Simulation summary

PBEsol+U gives Ti2GeO6 (C222) a volume of 19.0 Å³ per atom.
r2SCAN meta-GGA gives AgCu (P4/mmm) a volume of 14.4 Å³ per atom.
GFN1-xTB (tight binding) predicts that B6N5As (Amm2) (remark: doubtful: it relaxed to a cell whose proportions differ from the given one's by over 8%) has a volume of 9.6 Å³ per atom.
PET-MAD-S 1.6 (machine-learned potential) predicts that Sn2Si3GeSb8 (Pm) has a volume of 31.7 Å³ per atom.
GGA-PBEsol gives YGa2AlO6 (Cm) a volume of 11.5 Å³ per atom.
GGA-PBEsol predicts that Zn4S3Se (P3m1) (P = 3 GPa) has a volume of 19.3 Å³ per atom.
PET-OMAD-S (machine-learned potential) gives Ta3WC4 (R-3m) (P = 20 GPa) a volume of 10.2 Å³ per atom.
GGA-PBEsol predicts that Hf3NbN4 (C2/m) (+2.4% equibiaxial strain in (010)) has a volume of 11.5 Å³ per atom.
Experiment gives HfSiO4 (I41/amd) a volume of 10.73 Å³/atom (diffraction). GGA-PBE gives HfSiO4 (I41/amd) a volume of 11.1 Å³ per atom.
MACE-MPA-0 (machine-learned potential) predicts that W2Nb3 (Fmmm) (+2% equibiaxial strain in (001)) has a volume of 17.6 Å³ per atom.
As measured, Li3Ga2 (R-3m) has a volume of 15.30 Å³/atom (diffraction). optB88-vdW predicts that Li3Ga2 (R-3m) has a volume of 15.2 Å³ per atom.
GGA-PBEsol gives Cd2AsCl (R3m) (+2.4% equibiaxial strain in (0001)) a volume of 29.3 Å³ per atom.